{"formula": "orthorhombic GeSe", "case": "isolated sheet, 2-layer slab", "xc": "LDA", "ionization energy [eV]": 4.78, "experiment": "GeSe (orthorhombic (GeS-type, Pnma)): ionisation energy 5.47 eV (photoemission)"}
{"formula": "Al3As3BiGa (11-20)", "sg": "R3m", "case": "10.3 Å thick layer", "xc": "PBEsol", "ionization energy [eV]": 4.71}
{"formula": "O2PbSn", "sg": "P4/nmm", "case": "isolated sheet, 3-layer slab", "xc": "rev-vdW-DF2", "remark": "doubtful", "ionization energy [eV]": 3.71}
{"formula": "CdMgTe3Zn (10-10)", "sg": "P63mc", "case": "3.9 Å thick layer", "xc": "PBEsol", "ionization energy [eV]": 5.40}